Computed values

[PET-OMat-S (machine-learned potential)] TiPtNi2Si4 [Pm], -0.75% uniaxial strain along [001] (remark: doubtful: it relaxed to a cell whose proportions differ from the given one's by over 8%): energy relative to the unstrained cell = 0.239 meV/atom, uniaxial stress, positive in tension = -0.698 GPa
[PBEsol] trigonal Mg2SSe [P3m1], +1% uniaxial strain along [0001]: energy relative to the unstrained cell = 0.363 meV/atom, uniaxial stress, positive in tension = 0.502 GPa
[WC] PbSrTi2O6 [P4mm], -1.5% uniaxial strain along [110] (remark: doubtful): hole mass (harmonic mean over directions) = 1.473 m_e
[r2SCAN] δ-NbN (remark: doubtful: the cell's symmetry or starting geometry may have kept it from a lower structure): volume = 10.7 Å³ per atom [experiment: volume 10.50 Å³/atom (diffraction)]
[MACE-MPA-0 (machine-learned potential)] ZrSiGeO6 [P2]: volume = 18.7 Å³ per atom
[LDA] rhombohedral PbHgSTe [R3m] (remark: without LO-TO splitting): highest zone-center phonon frequency = 226 cm⁻¹
[r2SCAN] trigonal Zr2WMo3N6 [P3m1], +2% biaxial strain in the (11-20) plane, other dimensions held: density of states within about 0.4 eV of the Fermi level = 0.387 states/eV per atom, energy relative to the unstrained cell = 20.44 meV/atom, mean in-plane stress, positive in tension = 14.77 GPa
[LDA] orthorhombic InGaPAs [Pmm2], -0.75% biaxial strain in the (001) plane: volume = 23.3 Å³ per atom
[PBEsol] In3AuSn [Cm], +2.4% biaxial strain in the (001) plane: volume = 24.6 Å³ per atom
[PBE] rhombohedral TaWCSi [R3m], +2% biaxial strain in the (0001) plane: lattice constant a = 3.169 Å, lattice constant c = 19.16 Å, density = 12.11 g/cm³, mean distance to the nearest neighbour = 2.286 Å, shortest distance from C to its first shell of neighbours = 2.129 Å, longest distance from C to its first shell of neighbours = 2.187 Å
[PBE] orthorhombic Sc2SnO5 [Pnma]: theoretical smallest direct gap = 3.085 eV
[PET-OMAD-S (machine-learned potential)] monoclinic ZrTiO4 [Cm], +1.6% uniaxial strain along [010]: volume = 13.4 Å³ per atom
[PBEsol] Ca2Br3Cl [Pm], +1.2% uniaxial strain along [001]: mean electron effective mass = 0.72 electron masses
[GW (G0W0 from PBE)] CuPt-ordered In2PAs, +2% biaxial strain in the (0001) plane (remark: doubtful: the step to a band edge, which was taken from another method's bands, may not hold here): theoretical band gap = 0.00 eV
[LDA] tetragonal BaVBi2 [I4/mmm]: density of states within about 0.2 eV of the Fermi level = 0.971 states/eV per atom, largest spin moment on one atom = 2.048 μB
[MACE-MPA-0 (machine-learned potential)] SrCu2Sb2 [P-3m1]: volume = 25.7 Å³ per atom
[PBEsol] cubic Zr4C3N [Pm-3m]: volume = 12.4 Å³ per atom
[WC] PdAu7 [Cmmm], -3% uniaxial strain along [100], other dimensions held: density of states within about 0.2 eV of the Fermi level = 0.304 states/eV per atom, uniaxial stress, positive in tension = -7.064 GPa
[vdW-DF-C09] rhombohedral FePd [R-3m] (remark: doubtful: it includes the strain energy of another functional's geometry): energy relative to the P3m1 structure = -5.15 meV/atom
[LDA] rhombohedral InGaCuO4 [R3m]: density of states within about 0.2 eV of the Fermi level = 0.226 states/eV per atom, spin polarisation near the Fermi level = -94.58 %, largest spin moment on one atom = 0.598 μB
[WC] rhombohedral RuCoNi2Al4 [R-3m]: density of states within about 0.2 eV of the Fermi level = 0.513 states/eV per atom, spin polarisation near the Fermi level = 10.42 %, largest spin moment on one atom = 0.690 μB
[PET-MAD-S 1.6 (machine-learned potential)] beta-WB, at 20 GPa: volume = 9.7 Å³ per atom [experiment: WB (I41/amd) at ambient pressure: volume 10.27 Å³/atom (diffraction)]
[PET-OMat-S (machine-learned potential)] trigonal Pd9In2Sn [P-3m1]: bulk modulus = 141 GPa
[PBE] tetragonal HfZr3O8 [I-42m], +0.75% biaxial strain in the (001) plane: theoretical smallest direct gap = 4.163 eV